DFT results

zinc-blende BeS in F-43m; r2SCAN meta-GGA; theoretical Eg (direct): 6.21 eV
AgIn3As2S2 in P-4m2; HSE06 hybrid DFT; theoretical Eg (direct): 0.68 eV; theoretical band gap including spin-orbit coupling: 0.62 eV
Mg4Mo2O9 (magnesium molybdenum oxide) in No. 165, without spin polarization; HSE06 hybrid DFT; theoretical Eg (direct): 1.52 eV; density: 4.61 g/cc
Ba2CdCl6 (barium cadmium chloride) in No. 14; HSE06 hybrid DFT; theoretical Eg (direct): 5.68 eV
Y3GaO6 (yttrium gallium oxide) in No. 36; r2SCAN meta-GGA; theoretical Eg (direct): 4.48 eV; vs expt.: band gap = 5.49 eV (powder, UV-visible absorption)
MgZn2Se3 (magnesium zinc selenide) in No. 9; HSE06 hybrid DFT; theoretical Eg (direct): 2.73 eV; theoretical band gap including spin-orbit coupling: 2.60 eV; density: 4.48 g/cc; energy relative to the most stable decomposition products: 11 meV atom⁻¹
BaAl2Te4 (barium aluminum telluride) in No. 125; HSE06+D3; theoretical Eg (direct): 2.12 eV; theoretical band gap including spin-orbit coupling: 1.89 eV; density: 5.07 g/cc; energy relative to the most stable decomposition products: -69 meV atom⁻¹
Ca2ZrTiGe2O10 in P-1; HSE06 hybrid DFT; theoretical Eg (direct): 5.10 eV
ordered In0.5Al0.5O in No. 61; HSE06 hybrid DFT; theoretical Eg (direct): 1.18 eV; theoretical band gap including spin-orbit coupling: 1.19 eV; density: 4.64 g/cc; energy relative to the most stable decomposition products: 200 meV atom⁻¹
CaPb3Te4 (calcium lead telluride) in No. 221; HSE06 hybrid DFT; theoretical Eg (direct): 1.25 eV; theoretical band gap including spin-orbit coupling: 0.29 eV
ZnIn2GeN4 in No. 7; HSE06+D3; theoretical Eg (direct): 1.79 eV; theoretical band gap including spin-orbit coupling: 1.79 eV; density: 6.79 g/cc; energy relative to the most stable decomposition products: 18 meV atom⁻¹
Na2Ni2B12O21 in No. 15; HSE06 hybrid DFT; theoretical Eg (direct): 5.47 eV
Bi2GeTe4 in No. 166; HSE06 hybrid DFT; theoretical Eg (direct): 1.03 eV; theoretical band gap including spin-orbit coupling: 0.00 eV; vs expt.: band gap = 0.19 eV (trigonal)
Ba3SbBO3 in No. 194; HSE06 hybrid DFT; theoretical Eg (direct): 2.43 eV
Ba3Te4O11 in No. 2; HSE06 hybrid DFT; theoretical Eg (direct): 4.43 eV
InGaSnO5 (indium gallium tin oxide) in No. 10; HSE06 hybrid DFT; theoretical Eg (direct): 3.29 eV; theoretical band gap including spin-orbit coupling: 3.29 eV; density: 6.22 g/cc; energy relative to the most stable decomposition products: 9 meV atom⁻¹
ordered Mg0.4Cd0.2Zn0.4Te in No. 5; HSE06 hybrid DFT; theoretical Eg (direct): 2.53 eV
KAgBi2O4 in C2/m; HSE06 hybrid DFT; theoretical Eg (direct): 3.03 eV; theoretical band gap including spin-orbit coupling: 2.78 eV
ordered CdTe0.25S0.75 in No. 160; HSE06+D3; theoretical Eg (direct): 0.71 eV; theoretical band gap including spin-orbit coupling: 0.40 eV; density: 5.27 g/cc; energy relative to the most stable decomposition products: 37 meV atom⁻¹
Os-Al compound OsAl2 in No. 181, without spin polarization; r2SCAN meta-GGA; theoretical Eg (direct): 0.93 eV
SrSnN2 (strontium tin nitride) in No. 33; HSE06 hybrid DFT; theoretical Eg (direct): 2.47 eV; theoretical band gap including spin-orbit coupling: 2.47 eV; density: 5.44 g/cc; energy relative to the most stable decomposition products: 51 meV atom⁻¹
hexagonal LiZnSb in P63mc; HSE06 hybrid DFT; theoretical Eg (direct): 1.06 eV; theoretical band gap including spin-orbit coupling: 0.81 eV
GaS2 (gallium sulfide) in No. 2; HSE06+D3; theoretical Eg (direct): 2.24 eV; theoretical band gap including spin-orbit coupling: 2.16 eV; density: 3.49 g/cc; energy relative to the most stable decomposition products: 116 meV atom⁻¹
zinc titanium nitride (ZnTiN2) in No. 166; HSE06 hybrid DFT; theoretical Eg (direct): 2.29 eV